1. WS2, atomically thin sheet, biaxially strained in plane by +1.5%: PET-MAD-S 1.6 (machine-learned potential) (remark: without LO-TO splitting) highest-frequency Γ mode without LO–TO splitting 411 cm-1
2. diamond cubic Si in Fd-3m, cubic: GFN1-xTB (tight binding) (remark: without LO-TO splitting) highest-frequency Γ mode without LO–TO splitting 440 cm-1 [experimental value: highest zone-centre phonon = 520 cm⁻¹ (diamond cubic, single crystal, micro-Raman)]
3. AlBP2 in P-4m2: PBE (remark: without LO-TO splitting) highest-frequency Γ mode without LO–TO splitting 656 cm-1
4. rock-salt YSe in Fm-3m, cubic, biaxial ε∥ = -1.2%, (001) plane: PBEsol (remark: without LO-TO splitting) highest-frequency Γ mode without LO–TO splitting 228 cm-1
5. ScAl3O6 in Cm, monoclinic: MACE-MPA-0 (machine-learned potential) (remark: without LO-TO splitting) highest-frequency Γ mode without LO–TO splitting 792 cm-1
6. GeSi2 in Imm2, orthorhombic, at 1 GPa: Tersoff (force field) (remark: without LO-TO splitting) highest-frequency Γ mode without LO–TO splitting 522 cm-1
7. TiSi in Cmmm, orthorhombic, biaxial ε∥ = +3%, (001) plane: PBEsol (remark: without LO-TO splitting) highest-frequency Γ mode without LO–TO splitting 363 cm-1
8. LuIn3 in Pm-3m, cubic: PBEsol (remark: without LO-TO splitting) highest-frequency Γ mode without LO–TO splitting 144 cm-1
9. matlockite-type SrFCl: PBE (remark: without LO-TO splitting) highest-frequency Γ mode without LO–TO splitting 298 cm-1
10. GaScO3 in R-3, on the lattice of GaAlO3: PBEsol (remark: without LO-TO splitting) highest-frequency Γ mode without LO–TO splitting 810 cm-1
11. Cs2PbGeI6 in P4/mmm, tetragonal: PET-OMat-S (machine-learned potential) (remark: without LO-TO splitting) highest-frequency Γ mode without LO–TO splitting 110 cm-1
12. Ni2GeNb in Pmmn: MACE-MPA-0 (machine-learned potential) (remark: without LO-TO splitting) highest-frequency Γ mode without LO–TO splitting 282 cm-1
13. zinc-blende AlP in F-43m, -0.8% biaxial strain in the (001) plane: PET-OMat-S (machine-learned potential) (remark: without LO-TO splitting) highest-frequency Γ mode without LO–TO splitting 433 cm-1 [experimental value: unstrained AlP (F-43m): zone-centre TO phonon = 54.3 meV]
14. MgAg in P3m1, trigonal: SevenNet-0 (machine-learned potential) (remark: without LO-TO splitting) highest-frequency Γ mode without LO–TO splitting 253 cm-1
15. ordered CGe2.5Si2.5 in Pm, monoclinic: MACE-MPA-0 (machine-learned potential) (remark: without LO-TO splitting) highest-frequency Γ mode without LO–TO splitting 646 cm-1
16. ordered In0.5Ga0.5Sb in P3m1, trigonal, biaxial ε∥ = -3%, (10-10) plane: PBEsol (remark: without LO-TO splitting) highest-frequency Γ mode without LO–TO splitting 210 cm-1
17. Ta2CN in P-6m2, hexagonal, +2.4% axial strain in the [0001] direction: PBE (remark: without LO-TO splitting) highest-frequency Γ mode without LO–TO splitting 625 cm-1
18. ZrHfMoSi6 in P2, monoclinic: MACE-MPA-0 (machine-learned potential) (remark: without LO-TO splitting) highest-frequency Γ mode without LO–TO splitting 352 cm-1
19. cubic perovskite LaAlO3, +3% axial strain in the [111] direction: PBEsol (remark: without LO-TO splitting) highest-frequency Γ mode without LO–TO splitting 671 cm-1
20. rock-salt LaAs, biaxial ε∥ = +3%, (001) plane: SevenNet-l3i5 (machine-learned potential) (remark: without LO-TO splitting) highest-frequency Γ mode without LO–TO splitting 116 cm-1
21. Ti3WGe8 in Amm2, orthorhombic: SevenNet-0 (machine-learned potential) (remark: doubtful: it relaxed to a cell whose proportions differ from the given one's by over 8%; without LO-TO splitting) highest-frequency Γ mode without LO–TO splitting 234 cm-1
22. TiSiO4 in Cmmm, orthorhombic, biaxial ε∥ = +0.8%, (001) plane: PBE (remark: without LO-TO splitting) highest-frequency Γ mode without LO–TO splitting 812 cm-1
23. MoSSe, atomically thin sheet, biaxially strained in plane by -1%: PET-OMAD-S (machine-learned potential) (remark: without LO-TO splitting) highest-frequency Γ mode without LO–TO splitting 435 cm-1
24. rock-salt TiN, under biaxial strain of +1.5% in the (001) plane, other dimensions fixed: GFN1-xTB (tight binding) (remark: without LO-TO splitting) highest-frequency Γ mode without LO–TO splitting 283 cm-1